DFT results

With HSE, we obtain for LaSeS [No. 14] a theoretical lowest direct bandgap of 1.59 eV and a theoretical band gap with SOC of 0.30 eV.
With HSE, we obtain for Li$_7$SbO$_6$ [No. 146] a theoretical lowest direct bandgap of 5.75 eV, a theoretical band gap with SOC of 5.68 eV and a theoretical smallest same-k valence-to-conduction gap with SOC of 5.75 eV.
Calculations on GaAgTeS [No. 9] with GW (G₀W₀@r2SCAN) yield a theoretical lowest direct bandgap of 1.70 eV, a quasiparticle renormalization factor Z at the VBM of 0.77, a CBM quasiparticle weight Z of 0.79, a theoretical band gap with SOC of 1.65 eV and a theoretical smallest same-k valence-to-conduction gap with SOC of 1.65 eV.
With HSE, we obtain for ZrTl$_3$F$_7$ [No. 160] a theoretical lowest direct bandgap of 4.57 eV, a theoretical band gap with SOC of 4.19 eV and a theoretical smallest same-k valence-to-conduction gap with SOC of 4.44 eV.
Calculations on CaSi$_2$O$_5$ [No. 2] with GW (G₀W₀@r2SCAN) yield a theoretical lowest direct bandgap of 8.54 eV, a quasiparticle renormalization factor Z at the VBM of 0.81 and a CBM quasiparticle weight Z of 0.86.
With HSE, we obtain for Sm$_2$LaRb$_3$Te$_6$ [No. 12] (remark: 4f levels left out) a theoretical lowest direct bandgap of 2.54 eV.
With HSE, we obtain for MoPaCsO$_6$ [No. 74] a theoretical lowest direct bandgap of 2.67 eV, a theoretical band gap with SOC of 2.51 eV and a theoretical smallest same-k valence-to-conduction gap with SOC of 2.51 eV.
With HSE, we obtain for Rh2Te2IBr [Cm] a theoretical lowest direct bandgap of 1.24 eV, a theoretical band gap with SOC of 1.05 eV and a theoretical smallest same-k valence-to-conduction gap with SOC of 1.09 eV.
Calculations on ScSrRbF$_6$ [No. 74] with HSE yield a theoretical lowest direct bandgap of 8.33 eV and a theoretical band gap with SOC of 8.32 eV.
Calculations on Na2NpPuCl8 [P2/m] with HSE yield a theoretical lowest direct bandgap of 2.69 eV.
Calculations on Mo$_4$BiAgO$_{14}$ [No. 79] with GW (G₀W₀@r2SCAN) yield a theoretical lowest direct bandgap of 4.62 eV, a quasiparticle renormalization factor Z at the VBM of 0.73, a CBM quasiparticle weight Z of 0.78, a theoretical band gap with SOC of 4.29 eV and a theoretical smallest same-k valence-to-conduction gap with SOC of 4.29 eV.
Calculations on CoCdTl$_2$F$_6$ [No. 10] with HSE yield a theoretical lowest direct bandgap of 3.78 eV and a theoretical band gap with SOC of 3.60 eV.
With r2SCAN+rVV10, we obtain for ZnNa$_2$Cs$_2$As$_2$ [No. 166] a theoretical lowest direct bandgap of 1.03 eV.
With r2SCAN+rVV10, we obtain for TaC$_2$H$_6$SeCl$_5$ [No. 36] a theoretical lowest direct bandgap of 2.49 eV and a theoretical band gap with SOC of 2.39 eV.
Calculations on orthorhombic MgSiN$_2$ with HSE yield a theoretical lowest direct bandgap of 5.98 eV and a theoretical band gap with SOC of 5.53 eV. In experiments on it, the band gap is 5.6 eV (X-ray emission and absorption). In experiments on MgSiN2 (Pna21), the smallest direct gap is 6.35 eV (film, optical transmittance).
Calculations on TiPuKO$_5$ [No. 15] with r²SCAN yield a theoretical lowest direct bandgap of 1.06 eV and a theoretical band gap with SOC of 0.97 eV.
Calculations on TiCr$_2$Tl$_2$Se$_6$ [No. 12] with r2SCAN+rVV10 yield a theoretical lowest direct bandgap of 0.61 eV and a theoretical band gap with SOC of 0.33 eV.
Calculations on USr$_3$O$_6$ [No. 14] with HSE yield a theoretical lowest direct bandgap of 4.17 eV, a theoretical band gap with SOC of 3.81 eV and a theoretical smallest same-k valence-to-conduction gap with SOC of 3.85 eV.
Calculations on CsGeIBr2 [P4/mmm] with HSE yield a theoretical lowest direct bandgap of 0.68 eV, a theoretical band gap with SOC of 0.58 eV and a theoretical smallest same-k valence-to-conduction gap with SOC of 0.58 eV.
Calculations on GaPuO$_6$H$_2$ [No. 2] with r²SCAN yield a theoretical lowest direct bandgap of 1.63 eV and a theoretical band gap with SOC of 1.44 eV.
With HSE, we obtain for AlGa$_2$BiO$_6$ [No. 15] a theoretical lowest direct bandgap of 4.23 eV, a theoretical band gap with SOC of 3.87 eV and a theoretical smallest same-k valence-to-conduction gap with SOC of 3.87 eV.
With r2SCAN+rVV10, we obtain for WCuRbS$_4$ [No. 11] a theoretical lowest direct bandgap of 1.80 eV and a theoretical band gap with SOC of 1.54 eV.
With HSE, we obtain for HfGeVO$_6$ [No. 102] a theoretical lowest direct bandgap of 3.26 eV and a theoretical band gap with SOC of 3.17 eV.
Calculations on Sn$_2$CdS$_2$Br$_2$ [No. 12] with HSE yield a theoretical lowest direct bandgap of 2.53 eV, a theoretical band gap with SOC of 2.36 eV and a theoretical smallest same-k valence-to-conduction gap with SOC of 2.52 eV.
Calculations on Ra3MgNb2O9 [P-3m1] with HSE yield a theoretical lowest direct bandgap of 4.43 eV, a theoretical band gap with SOC of 4.24 eV and a theoretical smallest same-k valence-to-conduction gap with SOC of 4.24 eV.
Calculations on Ba$_5$Sb$_2$P [No. 15] with HSE yield a theoretical lowest direct bandgap of 0.34 eV.
Calculations on Na4Si2Se5 [P-1] with r²SCAN yield a theoretical lowest direct bandgap of 3.25 eV.
Calculations on DyNd$_2$Cs$_3$O$_6$ [No. 12] with HSE (remark: 4f levels left out) yield a theoretical lowest direct bandgap of 4.02 eV.
Calculations on MnAg$_7$F$_{12}$ [No. 2] with HSE yield a theoretical lowest direct bandgap of 0.51 eV.
Calculations on Na4Ni3Sb2O10 [C2/m] with HSE yield a theoretical lowest direct bandgap of 3.79 eV and a theoretical band gap with SOC of 3.77 eV.
With HSE, we obtain for TlErP2Se6 [P21] (remark: 4f levels left out) a theoretical lowest direct bandgap of 2.33 eV, a theoretical band gap with SOC of 2.03 eV and a theoretical smallest same-k valence-to-conduction gap with SOC of 2.31 eV. In the lab, TlErP2Se6 (P21) shows a band gap of 2.13 eV (powder, diffuse reflectance).
With HSE, we obtain for Li4GeSiO6 [C2] a theoretical lowest direct bandgap of 7.45 eV and a theoretical band gap with SOC of 7.21 eV.